Simulation summary

| compound | space group | system | theory | remark | result | measured |
|---|---|---|---|---|---|---|
| CoRuSi$_4$ | R$\bar{3}$m | at 2.5 GPa | LDA | - | calculated E$_g$ 0.00 eV | - |
| Ca2Ni6P5 | I4/mmm | +3% uniaxial strain along [001] | PBE | - | DOS within ~0.4 eV of E$_F$ 0.581 states/eV per atom | - |
| InBi$_2$SbSe$_6$ | - | two-dimensional structure | PBEsol+D3 | doubtful: it includes the strain energy of another functional's geometry | E$_f$ -0.30 eV atom⁻¹ | - |
| PbZrBa$_2$O$_6$ | Fm$\bar{3}$m | - | MACE-MPA-0 (machine-learned potential) | - | E$_f$ -2.62 eV atom⁻¹ | - |
| Bi2S3 | - | sheet, +2% biaxial strain in its plane | r2SCAN | - | ionization potential 6.17 eV | - |
| InNi$_2$Sb | Pmm2 | at 4 GPa | r2SCAN | - | volume 16.1 Å³ per atom | - |
| scrutinyite-type SnO$_2$ | - | - | RPBE | - | calculated E$_g$^dir 1.251 eV | SnO2 (Pbcn): band gap 3.74 eV (film, optical transmission) |
| PtCo$_3$Fe$_2$ | Cmmm | - | LDA | - | DOS within ~0.2 eV of E$_F$ 0.969 states/eV per atom; spin polarization P close to the Fermi level -54.36 %; highest spin magnetic moment among all atomic sites 2.659 Bohr magnetons | - |
| Pd2CoNiTi2Si2 | Pm | - | PBE | - | E$_f$ -0.41 eV atom⁻¹ | - |
| BiLa$_2$FeO$_6$ | R$\bar{3}$ | - | r²SCAN+rVV10 | - | volume 14.3 Å³ per atom | - |
| InGaAlAs3 | P3m1 | - | rSCAN | - | electron band mass 0.06 m_e | - |
| LaYH6O6 | P-6 | -1.2% biaxial strain in the (0001) plane | HSE06@PBE | - | calculated E$_g$^dir 5.534 eV | - |
| α-Cs$_3$Sb$_2$Cl$_9$ | P321 | -2.25% biaxial strain in (11$\bar{2}$0), no Poisson relaxation | BLYP | - | electron band mass 1.00 m_e | - |
| wurtzite GaP | P6$_3$mc | - | GW (G0W0@LDA) | - | calculated E$_g$ 2.09 eV | GaP (P63mc): band gap 2.19 eV (nanostructure, film, 10 K, photoluminescence excitation) |
| Ti2N2O | Cmc21 | - | PBE | - | Debye temperature from elastic constants 428.5 K | - |
| Ir$_2$BaB$_2$ | I4/mmm | - | r2SCAN | - | calculated E$_g$ 0.00 eV | - |